Calculated properties

- InAl3PAs3 (Pm), Si dopant on a P site (site 2 of 2), 1 in 4: LDA theoretical largest gap near EF 1.058 eV, theoretical ε(lowest unoccupied) − ε(highest occupied) 0.000 eV
- PdSe6Cl2 (P2_1/c), neutral Pd monovacancy, 36-atom cell: PBE0-1/3 theoretical largest gap near EF 2.081 eV, theoretical ε(lowest unoccupied) − ε(highest occupied) 0.281 eV
- ilmenite-type ZnGeO3 (R-3), Pt substituting for Ge, 1 in 8: GW (G0W0 from HSE06) theoretical largest gap near EF 4.504 eV, theoretical ε(lowest unoccupied) − ε(highest occupied) 4.504 eV
- PbSe3 (Pnma), Sb dopant on a Se site (2-fold site), 1 in 24: PBE0 theoretical largest gap near EF 0.917 eV, theoretical ε(lowest unoccupied) − ε(highest occupied) 0.917 eV, net spin magnetic moment per cell 1 μB, highest spin magnetic moment among all atomic sites 0.276 μB
- B-type Y2O3: HISS theoretical largest gap near EF 6.459 eV, theoretical ε(lowest unoccupied) − ε(highest occupied) 6.459 eV [lab value: Y2O3 (Ia-3): band gap = 5.6 eV (approximate value)]
- BiTaO4 (P-1), Re substituting for Ta (site 1 of 2), 1 in 4: TASK theoretical largest gap near EF 1.502 eV, theoretical ε(lowest unoccupied) − ε(highest occupied) 0.000 eV [lab value: undoped BiTaO4 (P-1): band gap = 3.06 eV (powder, UV-vis diffuse reflectance)]
- CdSiAsP (I212121): HSE12 theoretical largest gap near EF 2.081 eV, theoretical ε(lowest unoccupied) − ε(highest occupied) 2.081 eV
- In2Ga2SSe3 (Pm), neutral Ga monovacancy (next to 1 Ga, 2 S and 1 Se), 32-atom cell: LDA theoretical largest gap near EF 0.371 eV, theoretical ε(lowest unoccupied) − ε(highest occupied) 0.000 eV
- AgAlSSe (I2_12_12_1), P dopant on a Se site, 1 in 8: RS-DDH theoretical largest gap near EF 1.546 eV, theoretical ε(lowest unoccupied) − ε(highest occupied) 1.099 eV, net spin magnetic moment per cell 1 μB, highest spin magnetic moment among all atomic sites 0.322 μB
- ScCuSnS3 (P2_1/m), neutral Cu self-interstitial, 36-atom cell: HSE06 (remark: doubtful: the cells may differ in a second way, such as a distortion that only some of them made, so their differences needn't come from the stated change) theoretical largest gap near EF 1.651 eV, theoretical ε(lowest unoccupied) − ε(highest occupied) 0.000 eV
- MgZn3Se4 (I-42m): vdW-DF3-opt1 theoretical largest gap near EF 1.416 eV, theoretical ε(lowest unoccupied) − ε(highest occupied) 1.416 eV
- Hf3ZrS7Se (Pm), vanadium dopant on a Hf site (site 2 of 3), 1 in 6: r²SCAN+rVV10 theoretical largest gap near EF 0.272 eV, theoretical ε(lowest unoccupied) − ε(highest occupied) 0.000 eV
- TiRuO3 (P21/m): PBEsol theoretical largest gap near EF 0.662 eV, theoretical ε(lowest unoccupied) − ε(highest occupied) 0.662 eV
- MgZrTiO5 (Cm), neutral O monovacancy (site 5 of 10), 48-atom cell: HSE06 theoretical largest gap near EF 3.276 eV, theoretical ε(lowest unoccupied) − ε(highest occupied) 1.424 eV
- Ag9BS6 (P1), neutral Ag monovacancy (site 9 of 9), 32-atom cell: HSE06 theoretical largest gap near EF 1.256 eV, theoretical ε(lowest unoccupied) − ε(highest occupied) 0.000 eV
- SrLaAgSSe2 (Cmcm), As substituting for Se, 1 in 12: r2SCAN (remark: doubtful) theoretical largest gap near EF 1.524 eV
- In2Al2AsSb3 (P1): HSE06 theoretical largest gap near EF 0.773 eV, theoretical ε(lowest unoccupied) − ε(highest occupied) 0.773 eV
- stannite-type Cu2ZnSnS4, Pb dopant on a Cu site, 1 in 10: r²SCAN+rVV10 theoretical largest gap near EF 0.279 eV, theoretical ε(lowest unoccupied) − ε(highest occupied) 0.000 eV
- AgNCO (P2_1/m), Sb dopant on an Ag site, 1 in 8: HSE06+D3(BJ) theoretical largest gap near EF 1.391 eV, theoretical ε(lowest unoccupied) − ε(highest occupied) 1.245 eV, net spin magnetic moment per cell 2 μB, highest spin magnetic moment among all atomic sites 0.504 μB
- Ni2VPO7 (Cm), neutral O monovacancy (site 3 of 5), 33-atom cell: r²SCAN+rVV10 theoretical largest gap near EF 1.197 eV, theoretical ε(lowest unoccupied) − ε(highest occupied) 1.197 eV
- Bi2Se3O10 (C2/c), Te dopant on a Bi site, 1 in 4: PBEsol (remark: doubtful) theoretical largest gap near EF 1.599 eV
- Ge-III: BEEF-vdW theoretical largest gap near EF 0.457 eV, theoretical ε(lowest unoccupied) − ε(highest occupied) 0.457 eV
- BaZnCr2O8 (R-3), neutral Zn vacancy, 48-atom cell: r²SCANh theoretical largest gap near EF 3.134 eV, theoretical ε(lowest unoccupied) − ε(highest occupied) 0.084 eV, net spin magnetic moment per cell 2 μB, highest spin magnetic moment among all atomic sites 0.130 μB
- Ge3N4 (P31c), Co dopant on a Ge site (site 1 of 2), 1 in 12: GAM theoretical largest gap near EF 0.450 eV, theoretical ε(lowest unoccupied) − ε(highest occupied) 0.195 eV